DFT (PBE) run on orthorhombic Ga₂AlN₃(010) surface (Imm2), 14.2 Å thick film finished: ionization potential (IP) = 5.84 eV
vdW-DF-cx run on monoclinic ordered PtS₀.₂₅Se₁.₇₅ (Pm), two-dimensional structure, number of layers: 1 (remark: doubtful) finished: ionization potential (IP) = 5.78 eV
DFT (LDA) run on BC8 Si(001) surface, H-passivated thin film, t = 10.0 Å finished: ionization potential (IP) = 4.22 eV
PBEsol+D3(BJ) run on BiSbS₃, two-dimensional structure finished: ionization potential (IP) = 5.98 eV
DFT (PBE) run on monoclinic YScIn₂N₄(010) surface (Cm), 6.6 Å thick film finished: ionization potential (IP) = 4.09 eV
AM05 run on hexagonal WO₃(112̄0) surface (P6/mmm), 8.7 Å thick film finished: ionization potential (IP) = 6.73 eV
DFT (LDA) run on orthorhombic ordered Sn₀.₅Si₀.₅O₂(010) surface (Cmmm), 9.6 Å thick film finished: ionization potential (IP) = 7.26 eV
DFT (PBE) run on trigonal SnO₂(0001) surface (P3₁21), 6.4 Å thick film finished: ionization potential (IP) = 8.02 eV; vs experiment: SnO2 (rutile, P42/mnm): ionisation energy 8.5 eV
DFT (PBEsol) run on Sn3Ge3SeS2Te3 (Cm), (010) surface, 12.4 Å film finished: ionization potential (IP) = 4.72 eV
DFT (LDA) run on r-BN (R3m), sheet, 4 layers (remark: doubtful) finished: ionization potential (IP) = 5.82 eV
DFT (LDA) run on ordered As₂Se₁.₅S₁.₅, two-dimensional structure (remark: doubtful: it relaxed to a cell whose proportions differ from the given one's by over 8%) finished: ionization potential (IP) = 5.31 eV
HSE06@PBE run on monoclinic ordered Na₀.₅Li₀.₅YSe₂(010) surface (C2/m), 8.1 Å thick film finished: ionization potential (IP) = 5.54 eV
optB88-vdW run on rhombohedral PbSnTe₃(112̄0) surface (R3m), 4.3 Å thick film finished: ionization potential (IP) = 5.04 eV
PW91 run on CdSiAs2, (11-20) film, about 8 Å thick (on the ordered crystal's own axes), with Bi for the outermost As finished: ionization potential (IP) = 4.30 eV
DFT (PBEsol) run on orthorhombic HfSiO₄(010) surface (Cmmm), 13.0 Å thick film finished: ionization potential (IP) = 7.25 eV
LAK run on AlN (Fm-3m), (110) surface, 15.7 Å film finished: ionization potential (IP) = 4.72 eV; vs experiment: AlN (P63mc): ionisation energy 9.5 eV (air-exposed epitaxial film, unchanged after sputter and anneal, synchrotron ARUPS)
HSE06@PBE run on trigonal ordered Ga₀.₅Al₀.₅P(112̄0) surface (P3m1), 9.6 Å thick film finished: ionization potential (IP) = 6.06 eV
DFT (r2SCAN) run on β-Ga₂O₃(100) surface, 17.9 Å thick film finished: ionization potential (IP) = 7.31 eV
rev-vdW-DF2 run on rhombohedral GeSb₂Se₂Te₂ (R3m), two-dimensional structure, number of layers: 1 (remark: doubtful) finished: ionization potential (IP) = 5.11 eV
PBE+D3(BJ) run on NbMo2ReS8 (Pm), sheet, 1 layer finished: ionization potential (IP) = 5.59 eV
DFT (PBEsol) run on trigonal MgBe₂As₂(112̄0) surface (P3̄m1), 11.3 Å thick film finished: ionization potential (IP) = 4.58 eV
DFT (LDA) run on low cristobalite (SiO₂), (001) surface plane, 5.3 Å thick film finished: ionization potential (IP) = 8.22 eV; vs experiment: SiO2 (amorphous): ionisation energy 9.4 eV
DFT (LDA) run on monoclinic CdSn₅O₆ (Pm), two-dimensional structure, number of layers: 1 (remark: doubtful) finished: ionization potential (IP) = 5.06 eV
PBE+D3(BJ) run on 1T-SnSe₂, two-dimensional structure, layer count 5 finished: ionization potential (IP) = 5.81 eV